| formula | symmetry | system | theory | remark | result | observed |
|---|---|---|---|---|---|---|
| ordered Cd<sub>0.2</sub>Zn<sub>0.8</sub>S | R3m | +1.8% shear strain between [0001] and [11-20] | HSE06 | - | mean distance to the nearest neighbour 2.363 Å; shortest distance from Zn to its first shell of neighbours 2.343 Å; longest distance from Zn to its first shell of neighbours 2.379 Å | - |
| Zr4B2SnGe | P-6m2 | on the lattice of Nb4B2SnGe | r²SCAN-L | - | theoretical band gap 0.00 eV | - |
| stannite-type Cu<sub>2</sub>ZnSnS<sub>4</sub> | - | +2.25% uniaxial strain along [100] | r²SCANh | - | volume 19.9 Å³/atom | unstrained Cu2ZnSnS4 (I-4): volume = 20.02 Å³/atom (293 K, diffraction) |
| HfCrSi2C4 | P3m1 | - | PBEsol | - | lowest optical phonon at the zone centre (negative if imaginary) 54.29 cm⁻¹ | - |
| CdAg<sub>5</sub> | F-43m | - | r²SCAN-L | - | volume 19.5 Å³/atom | - |
| ordered Sn<sub>0.125</sub>Si<sub>0.875</sub> | R3 | +1.5% biaxial strain in the (0001) plane | MACE-MPA-0 (machine-learned potential) | - | volume 20.4 Å³/atom | - |
| MoNiSi<sub>2</sub> | P4/nmm | - | r²SCAN | - | volume 12.9 Å³/atom | - |
| LuGeBi | Cmcm | on the lattice of YGeBi | HSE06 | - | theoretical band gap 0.00 eV | - |
| CaAuGe | P-6m2 | - | M06-SX | - | theoretical band gap 0.00 eV | - |
| ScBi<sub>2</sub>SbS<sub>6</sub> | P1 | +2.4% uniaxial strain along [001] | r²SCAN | - | lowest optical phonon at the zone centre (negative if imaginary) 36.61 cm⁻¹; mean electronic relative permittivity 8.836; long-wavelength refractive index (mean over directions) 2.973 | - |
| Rb<sub>3</sub>K<sub>3</sub>TeS<sub>2</sub>Se<sub>3</sub> | R3 | +1.5% uniaxial strain along [1-100], other dimensions held | PBEsol | without LO-TO splitting | top optical phonon 356 cm-1 | - |
| B<sub>3</sub>AlP<sub>3</sub>As | Amm2 | at 4.5 GPa | r²SCAN | - | density of states within about 0.2 eV of the Fermi level 0.021 states/eV per atom | - |
| SrCa<sub>2</sub>Se<sub>3</sub> | P-3m1 | - | PBEsol | - | elastic constant C13 33.11 GPa; elastic constant C33 83.64 GPa; elastic constant C44 40.47 GPa; Poisson's ratio (Hill average) 0.232; longitudinal speed of sound in a polycrystal 4.711 km/s; transverse speed of sound in a polycrystal 2.784 km/s | - |
| Al<sub>3</sub>P<sub>2</sub>N | I-4m2 | - | LDA | - | bulk modulus 111 GPa | - |
| BaSrO2 | Pmma | - | DD-PBE0 | - | theoretical band gap 4.41 eV | - |
| Cs<sub>2</sub>CdTe<sub>2</sub> | Ibam | - | r²SCAN+D3(BJ)-ATM | - | mean electron mass 0.26 m_e | - |
| YFCl<sub>2</sub> | P6<sub>3</sub>/mmc | on the lattice of YFBr2 | HSE06+D3 | without LO-TO splitting | top optical phonon 358 cm-1 | - |
| Ru<sub>4</sub>RhAl | P-6m2 | - | PET-MAD-S 1.6 (machine-learned potential) | - | energy of formation -0.11 eV/atom | - |
| Ta3Mo3Pt2 | R32 | - | EAM (force field) | - | bulk modulus 231 GPa | - |
| ordered VI<sub>0.25</sub>Br<sub>1.75</sub> | P3m1 | - | LDA | not the ground state | hole mass (harmonic mean over directions) 2.660 m_e; largest spin moment on one atom 2.932 μB | - |
| BaMg<sub>2</sub>As<sub>2</sub>O<sub>8</sub> | R-3 | at 6 GPa | DD-r²SCANH | - | theoretical smallest direct gap 7.628 eV | - |
| NaSbSe2 | R-3m | -0.75% biaxial strain in the (11-20) plane | HSE06 | - | theoretical smallest direct gap 1.423 eV; energy relative to the unstrained cell 0.738 meV/atom; mean in-plane stress, positive in tension -0.619 GPa | unstrained NaSbSe2 (Fm-3m): band gap = 1.3 eV (298 K, approximate) |
| In<sub>4</sub>AsBi<sub>3</sub> | R3m | on the lattice of Ga4AsBi3 | HSE06 | - | theoretical band gap 0.00 eV | - |
| RhNiCuAl3 | Amm2 | - | HSEsol | - | volume 12.8 Å³/atom | - |